Computed values

crystal, space group, system, measured, method, remark, V/N [Å3/atom]
Mg3Sc2Ru, P4/mmm, -, -, TM, -, 20.5
copper mercury aluminum telluride CuHg₂AlTe₄, "Cm, No. 8", -, -, MACE-MPA-0 (machine-learned potential), -, 32.6
LaYO₃ (lanthanum yttriate), "P3m1, No. 156", -2.25% biaxial strain parallel to (0001), -, PBEsol, -, 14.3
rubidium potassium cadmium oxide RbKCdO₂, "I4mm, No. 107", -, -, PET-MAD-S 1.6 (machine-learned potential), -, 22.6
magnesium copper phosphide MgCuP, "P6₃mc, No. 186", -, -, PET-OMAD-S (machine-learned potential), doubtful: it relaxed to a cell whose proportions differ from the given one's by over 8%, 15.2
yttrium gold germanide YAu₂Ge₂, "I4/mmm, No. 139", -, -, TM, -, 19.3
YCuSSe, "Cmm2, No. 35", -, -, MACE-MPA-0 (machine-learned potential), -, 22.1
Sn4TeSeS6, R3m, -, -, HSE06, -, 25.3
In3GaSbAs3, Amm2, +2.4% biaxial strain in the (100) plane, -, SevenNet-0 (machine-learned potential), -, 30.6
SiC (carborundum), "Imm2, No. 44", at 5 GPa, SiC (R3m) at ambient pressure: volume 10.35 Å³/atom (diffraction), HSE06, -, 10.5
strontium platinum germanide SrPtGe₃, "I4mm, No. 107", at 5 GPa, -, rev-vdW-DF2, -, 20.3
LiBiCl6, P312, -, -, HSE06, -, 26.3